| Compound | Space group | Theory | Remark | Result | experiment |
|---|---|---|---|---|---|
| KSb5S8 | Pc | vdW-DF-cx | - | atomic volume 25.0 Å^3/atom | - |
| Cs3Sb2Br9 | P-3m1 | optB88-vdW | - | atomic volume 37.2 Å^3/atom | volume = 37.80 Å³/atom (diffraction) |
| C15 LaRh2 | Fd-3m | SCAN | - | magnetic moment per atom 0.00 μB/atom | - |
| Na2IrO3 | C2/m | PBE+D3 | - | formation energy -1.26 eV/atom | - |
| B2 CsCl | - | PBE0 | - | Γ-point TO mode frequency 81.2 cm-1 | zone-centre TO phonon = 101 cm⁻¹ (CsCl type) |
| Fe2P | P-62m | MS2 | in its own antiferromagnetic order | magnetic moment per atom 0.00 μB/atom | saturation moment per atom = 0.9567 μB (hexagonal Fe2P type, magnetisation) |
| CuAs2O4 | P42/mbc | HSEsol | - | modulus of elasticity in shear (isotropic) 16.2 GPa; polycrystalline Young's modulus E 42.1 GPa; Poisson's ratio of a randomly oriented polycrystal 0.294; elastic stiffness c11 31.8 GPa; elastic stiffness c12 26.7 GPa; elastic stiffness c13 16.6 GPa | - |
| B2 TiRu | Pm-3m | revPBE | - | cell parameter a 3.096 angstrom | a = 3.06 Å (CsCl type) |
| CdMoTeO6 | P-421m | rVV10 | - | atomic volume 14.5 Å^3/atom | volume = 14.05 Å³/atom (diffraction) |
| spinel CuRh2S4 | - | PBE+D3 | - | longitudinal wave velocity v_l 5.42 km s⁻¹; shear sound velocity 2.43 km s⁻¹; θ_Debye 320 K | - |
| HoVO4 | I41/amd | B3LYP | 4f levels left out | calculated direct gap E_g^dir 4.78 eV | band gap = 3.79 eV (optical absorption) |
| AlTi4N3 MAX phase | - | rev-vdW-DF2 | the same as without the splitting, since it is a metal in rev-vdW-DF2 | top Γ-point phonon frequency ν_max with the long-range dipole-dipole (LO-TO) correction 611 cm-1 | - |
| K2Hg3Sn2S8 | Aea2 | AM05 | - | cell parameter a 19.829 angstrom; unit cell dimension b 9.951 angstrom; unit cell dimension c 8.788 angstrom | a = 19.563, b = 9.853, c = 8.467 Å (single crystal, single-crystal X-ray diffraction, on the paper's own axes) |
| LBO (LiB3O5) | Pna21 | r²SCANh | - | formation energy -2.61 eV/atom | formation enthalpy = -1113.7 kcal/mol for Li2B6O10 (polycrystal, 298 K, solution calorimetry) |
| BaCuB2O5 | C2 | r²SCAN+U, with HSE06's ε∞ | - | ε(0) 7.5 | static permittivity = 7.3 (ceramic, microwave frequency) |
| Yb2CdS4 thiospinel | - | r²SCAN+D4 | - | spin moment at the Yb site 0.75 Bohr magnetons | - |